DFT (PBEsol) predicts that cuprite-type Ag2O (-2.4% biaxial strain in the (001) plane) has an E(ε) − E(0) of 0.161 meV atom⁻¹ and an avg. in-plane stress (+ = tension) of -0.108 GPa.

r2SCAN meta-GGA predicts that pyrargyrite (Ag3SbS3) (space group R3c) has a V/N of 22.8 Å3/atom. As measured, it has a volume of 21.91 Å³/atom (diffraction).

DFT-LDA predicts that monoclinic Ta3WC4 (space group C2/c) has a V/N of 10.7 Å3/atom.

DFT (PBEsol) gives beta-Ge3N4 (space group P6_3/m) (+2% biaxial strain in the (0001) plane) a theoretical Eg of 1.22 eV.

DFT (PBEsol) predicts that orthorhombic WNbO4 (space group Cmmm) (+4.5% biaxial strain in the (001) plane) has a V/N of 12.0 Å3/atom.

HSE06@PBE gives cubic PbZrO3 (space group Pm-3m) (at 5 GPa) a theoretical Eg^dir of 3.485 eV.

DFT (PBE) predicts that cubic ScPb2SbO6 (space group Fm-3m) has an electron effective mass m* of 0.30 m_0.

DFT (PBE) gives MgO (space group Fm-3m) an electron effective mass m* of 0.34 m_0.

GFN1-xTB (tight binding) gives wurtzite GaP a Hill shear modulus of 38.69 GPa, an E_Hill of 97.83 GPa, an elastic stiffness coefficient c11 of 125.6 GPa, an elastic stiffness coefficient c12 of 46.59 GPa, an elastic stiffness coefficient c13 of 32.88 GPa and an elastic stiffness coefficient c33 of 146.5 GPa. Experimentally, GaP (F-43m) has a shear modulus of 56.5 GPa and a Young's modulus of 140 GPa.

r2SCAN meta-GGA predicts that orthorhombic NiAuSn8 (space group C222) has an electronic density of states near the Fermi level (within about 0.2 eV) of 0.362 states/eV per atom.

DFT (PBE) gives monoclinic ordered Mg0.375Cd0.125Zn0.5O (space group Pm) (at 3 GPa) a theoretical Eg of 1.46 eV.

PET-OMat-S (machine-learned potential) predicts that cubic perovskite PbHfO3 (at 4 GPa, started as Pmmm) has an enthalpy with the Pm-3m phase taken as zero of 0.00 meV atom⁻¹.

DFT (PBEsol) predicts that AlB2-type TaB2 (space group P6/mmm) (on the lattice of MoB2) has a Debye temperature from elastic constants of 699.8 K. When unstrained TaB2 (P6/mmm) is measured, the Debye temperature is 545 K.

optB88-vdW gives Ge3Sb4 (space group Fd-3m) an electronic density of states near the Fermi level (within about 0.4 eV) of 0.719 states/eV per atom, an elastic stiffness coefficient c11 of 42.25 GPa, an elastic stiffness coefficient c12 of 40.98 GPa and an elastic stiffness coefficient c44 of -1.60 GPa.

HSE06@PBE predicts that monoclinic ordered Mg0.375Zn0.625S (space group Pm) (+2% biaxial strain in the (100) plane) has a theoretical Eg^dir of 3.328 eV.

DFT (PBEsol) predicts that tetragonal ordered Mg0.5Hg0.25Zn0.25O (space group P4/mmm) (+1.5% biaxial strain in the (100) plane) has a V/N of 11.3 Å3/atom.

DFT (PBE) predicts that monoclinic ordered In0.375Ga0.5Al0.125As (space group Pm) (+2% biaxial strain in the (001) plane, other dimensions held) has a nearest-neighbor distance averaged over all atoms of 2.555 Å, a minimum first-shell distance around In of 2.656 Å and a longest center-to-vertex distance in the In coordination polyhedron of 2.695 Å.

GFN1-xTB (tight binding) predicts that rhombohedral WPtS4 (space group R3m) (remark: doubtful: it relaxed to a cell whose proportions differ from the given one's by over 8%) has a theoretical Eg of 0.00 eV.

MACE-MPA-0 (machine-learned potential) gives rhombohedral ScMnNi4In2 (space group R-3m) (+0.75% biaxial strain in the (0001) plane) an E(ε) − E(0) of 1.270 meV atom⁻¹ and an avg. in-plane stress (+ = tension) of 1.815 GPa.

SevenNet-0 (machine-learned potential) gives beta-Si3N4 (+2.25% shear strain between [11-20] and [1-100]) an E(ε) − E(0) of 1.841 meV atom⁻¹ and a shear stress τ of 2.481 GPa.

DFT (PBE) gives trigonal In2GaN2As (space group P3m1) a V/N of 18.4 Å3/atom.

DFT-LDA predicts that tetragonal SrAl2PbO6 (space group P4/mmm) (at 2 GPa) has an electronic density of states near the Fermi level (within about 0.2 eV) of 0.507 states/eV per atom.

optB88-vdW gives hexagonal W2TaReS8 (space group P-6m2) an electronic density of states near the Fermi level (within about 0.4 eV) of 0.376 states/eV per atom, a spin polarisation of the electronic states near the Fermi level of 5.08 % and a maximum local spin moment of 0.231 μB.

DFT (PBEsol) predicts that TiGa3 (space group Pm-3m) (remark: doubtful) has an average vF of 5.770 10⁵ m/s.